[PBE] Y3GaN4 in P3m1, at 4 GPa: calculated smallest direct gap = 1.133 eV
[GLLB-SC] W4S7Se in Pm, -2.4% biaxial strain parallel to (001): calculated smallest direct gap = 1.631 eV
[HSE06@PBE] Al3As2Sb in Imm2, +2% uniaxial strain along [010]: calculated smallest direct gap = 1.610 eV
[HSE06@PBE] MgAl2O4 in R3m: calculated smallest direct gap = 6.433 eV
[r²SCAN+D3(BJ)] HfTi3O8 in C2/m, [001] axis strained uniaxially by -0.8%: calculated smallest direct gap = 2.272 eV
[PBEsol] InGa3Al4N8 in Cm, [001] axis strained by +1.5%, remaining dimensions unchanged: calculated smallest direct gap = 1.960 eV
[revPBE] HfSe2 in P42/nmc, at 2 GPa: calculated smallest direct gap = 0.289 eV [measured: HfSe2 (1T, P-3m1) at ambient pressure: smallest direct gap 2.02 eV (reflectivity)]
[PBEsol] Hf3SnO8 in Amm2: calculated smallest direct gap = 3.054 eV
[PBEsol0] cubic double perovskite ScPb2TaO6: calculated smallest direct gap = 4.693 eV
[GLLB-SC] In2PAs in P3m1: calculated smallest direct gap = 0.668 eV
[HSE06@PBE] La2YTaO7 in Cmmm, pressurized to 2.5 GPa: calculated smallest direct gap = 4.880 eV
[HSE06@PBE] AgInPCl in P3m1, +4.5% biaxial strain parallel to (10-10): calculated smallest direct gap = 1.321 eV
[HSE06@PBE] BiSbTe3 in P3m1: calculated smallest direct gap = 0.523 eV
[HSE06@PBE] KBaSnNbO6 in F-43m: calculated smallest direct gap = 5.180 eV
[r2SCAN] Sc5In2N7 in C2/m, C2/m order with 33% unlike pairs: calculated smallest direct gap = 1.303 eV
[WC] SbAsTa2O8 in P1: calculated smallest direct gap = 2.554 eV
[HSE06] α-quartz SiO2 in P3221, +3% uniaxial strain along [1-100], other dimensions held: calculated smallest direct gap = 7.700 eV [measured: unstrained SiO2 (P42/mnm): optical gap 8.75 eV (single crystal, 290 K, optical absorption threshold)]
[HSE06] In5GaN6 in P3m1, [0001] axis strained uniaxially by -1%: calculated smallest direct gap = 0.783 eV
[PBE0@PBE] ZnPbO2 in P4mm, pressurized to 3 GPa: calculated smallest direct gap = 3.434 eV
[HSE06@PBE] SiGeN2O in Cc, +2% uniaxial strain along [100], other dimensions held: calculated smallest direct gap = 4.943 eV
[PBE0@PBE] Cd5HgS6 in P3m1: calculated smallest direct gap = 2.260 eV
[rVV10] SnGe3S2Se2 in Pm, +2.4% biaxial strain parallel to (001): calculated smallest direct gap = 1.070 eV
[LDA] hexagonal diamond Si, -1% biaxial strain parallel to (10-10): calculated smallest direct gap = 0.959 eV [measured: unstrained Si (phase not stated): smallest direct gap 3.4 eV (4.2 K, at Γ point)]
[r2SCAN] tetragonal BaTiO3: calculated smallest direct gap = 2.756 eV [measured: smallest direct gap 3.05 eV (298 K, optical absorption)]